| Formula | Space group | System | Theory | Remark | Result | observed |
|---|---|---|---|---|---|---|
| alamosite (PbSiO3) | - | - | r2SCAN+D4 | - | lattice parameter a 11.199 Å; b 7.034 Å; cell length c 12.956 Å; unit cell parameter beta 119.66 deg | a = 11.195, b = 7.037 Å (single crystal, single-crystal X-ray diffraction, on the paper's own axes) |
| NaH3Se2O6 | P21/c | on the r2SCAN structure | HISS | - | calculated energy band gap 6.5 eV | optical gap = 4.9 eV (single crystal, 298 K, approximate value, optical absorption edge) |
| beta-NaFeO2 | - | - | LAK | - | formation enthalpy -1.9 eV/atom | formation enthalpy = -1.809 eV/atom (orthorhombic, 298 K) |
| eta-AuSn4 | No. 68 | - | vdW-DF-cx | - | formation enthalpy -0.1 eV/atom | AuSn4 (Aea2): formation enthalpy = -39.5 kJ/mol (by solution calorimetry) |
| BaEu2ZnO5 | Pnma | - | r2SCAN0 | in its own antiferromagnetic order | magnetization M 0.0 μB/atom | - |
| L12 FePt3 | - | - | HSE06, corrected for spin-orbit coupling | - | formation enthalpy -0.4 eV/atom | formation enthalpy = -82.78 kJ/mol, or -0.2145 eV/atom (high-temperature direct synthesis calorimetry) |
| ZnTe | F-43m | - | revTPSS | without LO-TO splitting | highest Γ-point phonon frequency 173 cm-1 | highest zone-centre phonon = 176.8 cm⁻¹ (inelastic neutron scattering at room temperature) |
| CeMoO4Cl | Pc | - | DFT (r2SCAN) | - | cohesive energy (Ec) 5.92 eV/atom | - |
| Ti5Ge3 | No. 193 | - | revTPSS | - | volume per atom 16 Å^3/atom | volume = 16.06 Å³/atom (diffraction) |
| antifluorite K2Te | - | - | DFT (r2SCAN) | - | formation enthalpy -1.2 eV/atom | - |
| Be4B | No. 129 | - | hybrid DFT (HSE06) | - | volume per atom 8 Å^3/atom | volume = 8.00 Å³/atom (diffraction) |
| Pb4FeSb6S14 | No. 14 | at the r2SCAN geometry | PBEsol+U | on the structure from r²SCAN | electronic dielectric constant 11.9 | - |